According to DFT-PBEsol, MoCu₃Te₄ (P4̄3m, cubic) has an electronic DOS in a window of about ±0.2 eV centered on the Fermi energy of 0.767 states/eV per atom.
According to HSE06+D3(BJ), C₃H₁₂InN (R3m, rhombohedral) has an average volume per atom of 10.5 Å3/atom.
At the DFT-HSE06 level, CuAgGa₄As₂Te₄ (C222, orthorhombic) (at 8 GPa) shows a calculated E_g^dir of 1.272 eV.
At the mBEEF level, barium vanadium trisulfide (Pm3̄m, cubic) (remark: doubtful) shows an average volume per atom of 21.8 Å3/atom. In experiments on BaVS3 (P63/mmc), the volume is 22.06 Å³/atom (diffraction).
At the vdW-DF2 level, Al₄BP₅ (R3m, rhombohedral) shows a heat of formation of -0.63 eV atom⁻¹.
According to DFT-PBEsol, Fe₄Co₄PtNi (Amm2, orthorhombic) has an electronic DOS in a window of about ±0.2 eV centered on the Fermi energy of 1.100 states/eV per atom, a spin polarization ratio near the Fermi energy of -38.70 % and a maximum atom-resolved spin moment of 2.637 Bohr magnetons.
According to BEEF-vdW, HfWV₂C₄ (C2/m, monoclinic) has an average volume per atom of 10.2 Å3/atom.
According to DFT-PBEsol, MgZn₄SSe₄ (R3m, rhombohedral) (-0.75% biaxial strain in the (10-10) plane) has an average volume per atom of 22.2 Å3/atom.
At the DFT-r2SCAN level, Pb₃Mg₂Se₅ (R3̄m, rhombohedral) shows a heat of formation of -0.94 eV atom⁻¹.
According to MACE-MPA-0 (machine-learned potential), AgBi₃O₆ (P2/m, monoclinic) has a polycrystalline shear modulus in the Voigt-Reuss-Hill approximation of 23.91 GPa, a Hill Young's modulus E_H of 65.28 GPa, a Poisson's ratio from the Hill-averaged bulk and shear moduli of 0.365, a polycrystalline longitudinal elastic wave velocity v_l of 3.608 km/s, a transverse wave speed c_T in a polycrystalline solid of 1.665 km/s and a Debye temperature (elastic) of 221.6 K.
At the DFT-r2SCAN level, Ti₂Nb₄Ni₉ (C2/m, monoclinic) shows a density of 8.398 g/cm^3, an average nearest-neighbor distance of 2.507 Å, a unit-cell parameter a of 8.409 Å, a unit-cell edge length b of 11.07 Å, a c lattice constant of 5.960 Å and an angle β between the conventional lattice vectors a and c of 134.8 °.
According to DFT-HSE06, TiMnIrRu (P4̄3m, cubic) has an electronic DOS in a window of about ±0.4 eV centered on the Fermi energy of 0.433 states/eV per atom, a spin polarization ratio near the Fermi energy of 52.71 % and a maximum atom-resolved spin moment of 4.189 Bohr magnetons.